DFT results

At the SevenNet-l3i5 (machine-learned potential) level, La3Fe2Sn7 (Cmmm) (remark: without LO-TO splitting) shows a highest optical phonon frequency at Γ of 225 cm^-1.

At the PET-MAD-S 1.6 (machine-learned potential) level, MnZr₃O (Cmcm, orthorhombic) shows a mean atomic volume of 16.1 Å³ per atom.

According to GGA-PBEsol, Pt₃Ni₃Cd₂ (Pmmm, orthorhombic) (spins ferromagnetic) has a lattice parameter along the a axis of 3.781 Å, a b of 3.916 Å, a lattice constant c of 7.667 Å, a D_calc of 14.43 g/cm^3 and an average nearest-neighbour interatomic distance of 2.675 Å.

At the GGA-PBEsol level, α-Sr₂VO₄ shows a mean atomic volume of 12.8 Å³ per atom. As measured, it has a volume of 13.22 Å³/atom (diffraction).

According to AM05, PbSnO₃ (R3̄, rhombohedral) (on the lattice of CaSnO3) has a second-order elastic constant C33 of 24.14 GPa, a second-order elastic constant C44 of 36.58 GPa, a Poisson's ratio (Voigt–Reuss–Hill average) of 0.338, a speed of sound (longitudinal, polycrystalline) of 3.281 km s⁻¹, a transverse sound velocity vt of the polycrystalline aggregate of 1.623 km s⁻¹ and a Debye temperature from elastic constants of 226.8 K.

At the GGA-PBEsol level, quaternary Heusler CrFeCoGe (F-43m) (-0.8% biaxial strain in the (001) plane) shows a D_calc of 8.900 g/cm^3, an average nearest-neighbour interatomic distance of 2.439 Å, a shortest center-to-vertex distance in the Co coordination polyhedron of 2.439 Å, a maximum distance from Co to its first-shell neighbors of 2.439 Å and a strain component in the direction normal to (001) of 1.368 %.

At the HSE level, FrKNaAs (P-3m1) shows an incompressibility of 6 GPa.

At the r²SCAN level, MnB₄ (Immm, orthorhombic) shows a mean density of states in a window of roughly ±0.2 eV centred on EF of 0.089 states/eV per atom, a spin polarization near EF of -19.55 % and a maximum local spin moment of 0.750 μB.

According to HSE, La₃AgO₆ (P2/m, monoclinic) has a calculated energy band gap of 2.40 eV.

At the HSE level, Pt2PdMn3 (P3m1) (no spin) shows a calculated energy band gap of 0.00 eV.

According to PET-OMat-S (machine-learned potential), Mn₃NiAl₄ (C2/m, monoclinic) (remark: doubtful: it relaxed to a cell whose proportions differ from the given one's by over 8%) has a Debye temperature from elastic constants of 477.1 K.

At the optB88-vdW level, CdY (Pm3̄m, cubic) shows a mean density of states in a window of roughly ±0.2 eV centred on EF of 1.138 states/eV per atom, an average electron speed at the Fermi level of 3.104 10⁵ m/s, a GH of 26.97 GPa, a Young's modulus (Voigt–Reuss–Hill average) of 70.49 GPa, a second-order elastic constant C11 of 79.59 GPa and a second-order elastic constant C12 of 51.47 GPa.

At the rVV10 level, C₁₂H₈AuN₅O₃ (C2, monoclinic) shows a calculated energy band gap of 1.22 eV.

At the WC level, WRh₃ (I4/mmm, tetragonal) (remark: doubtful: it includes the strain energy of another functional's geometry) shows a formation energy of -0.26 eV atom⁻¹.

According to HSE, MnLi₄Au (Cmmm, orthorhombic) (remark: not the ground state) has a calculated energy band gap of 0.00 eV.

At the GGA-PBEsol level, CrMoP₂ (P6̄m2, hexagonal) (P-6m2 order with 19% unlike pairs) shows a formation energy of -0.65 eV atom⁻¹.

At the GGA-PBEsol level, Sr₂BiSbO₆ (R3̄, rhombohedral) (at 12 GPa) (remark: doubtful) shows a CBM effective mass of 0.81 m_0.

At the HSE level, L12 TiAl₃ (Pm3̄m, cubic) (-2% uniaxial strain along [110]) shows a mean density of states in a window of roughly ±0.2 eV centred on EF of 0.443 states/eV per atom, an average electron speed at the Fermi level of 6.461 10⁵ m/s, a ΔE vs. the undeformed cell of 3.370 meV atom⁻¹ and a tension-positive uniaxial stress of -3.894 GPa.

According to r²SCAN, Pd₂AgCu₃ (I4/mmm, tetragonal) (I4/mmm order with 67% unlike pairs) has a D_calc of 10.45 g/cm^3, an average nearest-neighbour interatomic distance of 2.594 Å, a lattice parameter along the a axis of 4.258 Å and a lattice constant c of 17.93 Å.

According to r2SCAN+D4, ordered HgSe₀.₇₅S₀.₂₅ (P1̄, triclinic) has a median optical excitation energy of 4.368 eV.

According to rev-vdW-DF2, TiSnPtS₆ (P3m1, trigonal) (-1.6% biaxial strain in the (0001) plane) has a ΔE vs. the undeformed cell of 5.805 meV atom⁻¹ and a half-trace of the in-plane stress tensor (compression negative) of -2.860 GPa.

According to r²SCAN, chalcopyrite CdSnP₂ (I4̄2d, tetragonal) (+3% biaxial strain in the (001) plane) has a calculated Eg^dir of 0.553 eV. In the lab, unstrained CdSnP2 (I-42d) shows a band gap of 1.17 eV.

According to vdW-DF-cx, Fe₆C₃N₂ (R3̄m, rhombohedral) has a calculated energy band gap of 0.00 eV.

According to GGA-PBEsol, BaCuZn₃ (Pm3̄m, cubic) has a formation energy of -0.06 eV atom⁻¹.

At the PBEsol+SOC level, Co2PdGeSi2 (P4/mmm) (at 12 GPa) (remark: doubtful: the result may owe much to the strain of another method's geometry) shows a mean density of states in a window of roughly ±0.2 eV centred on EF of 0.595 states/eV per atom.

According to HSE03, fct FePt (at 2 GPa) has a mean density of states in a window of roughly ±0.2 eV centred on EF of 0.395 states/eV per atom, a spin polarization near EF of -46.07 % and a maximum local spin moment of 3.355 μB. Experimentally, FePt (P4/mmm) has an ordered moment of 2.8 μB (for Fe, by neutron diffraction, on a bulk sample).

At the N12 level, TiNb₅Ir₂ (P4̄m2, tetragonal) shows a mean atomic volume of 16.5 Å³ per atom.

At the HSE level, Mo₇Ni₃ (C2/m, monoclinic) (on the lattice of Fe7Ni3) shows a mean density of states in a window of roughly ±0.2 eV centred on EF of 0.469 states/eV per atom.

At the GGA-PBEsol level, CaZn (Cmcm, orthorhombic) (+2.4% shear strain between [100] and [010]) shows a mean density of states in a window of roughly ±0.2 eV centred on EF of 0.813 states/eV per atom, a ΔE vs. the undeformed cell of 0.840 meV atom⁻¹ and a shear stress of 0.434 GPa.

According to r²SCAN, B11 TiCu has a lattice parameter along the a axis of 3.101 Å, a lattice constant c of 5.865 Å, a D_calc of 6.560 g/cm^3, an average nearest-neighbour interatomic distance of 2.581 Å, a shortest center-to-vertex distance in the Cu coordination polyhedron of 2.539 Å and a maximum distance from Cu to its first-shell neighbors of 2.717 Å. In experiments on TiCu (P4/nmm), a = 3.13, c = 5.91 Å (γ, tetragonal, X-ray powder diffraction). In experiments on TiCu (amorphous), the density is 6.25 g/cm³.

According to HSE, Cu₂ZnSiTe₄ (Aem2, orthorhombic) has a calculated energy band gap of 0.00 eV. Experimentally, Cu2ZnSiTe4 (stannite, I-42m) has a band gap of 1.47 eV (300 K, direct).

According to r²SCAN, K₃GaH₂F₄ (C2/m, monoclinic) has a hole effective mass (harmonic mean over directions) of 2.522 m_0.